Simulation summary

C6H7N3OS (P21/c, No. 14), under 3 GPa pressure by HSE06+D3 => atomic volume 9.0 Å^3/atom; vs experimental value: C6H7N3OS (P21/c) at ambient pressure: volume = 10.95 Å³/atom (293 K, diffraction)
AlB4Sb3As2 (R3m), +1.5% uniaxial strain along [11-20] by GGA-PBEsol (remark: doubtful: the cells may differ in a second way, such as a distortion that only some of them made, so their differences needn't come from the stated change) => ⟨ε⊥⟩ -0.307 %
ordered In0.125Ga0.375Al0.5As (C2, No. 5) by PET-MAD-S 1.6 (machine-learned potential) (remark: without LO-TO splitting) => highest-frequency Γ mode without LO–TO splitting 362 cm-1
VCu3Se2Te2 (R3m, No. 160) by MACE-MPA-0 (machine-learned potential) => polycrystalline transverse sound velocity 1.865 km s⁻¹, Debye temperature derived from elastic moduli 211.4 K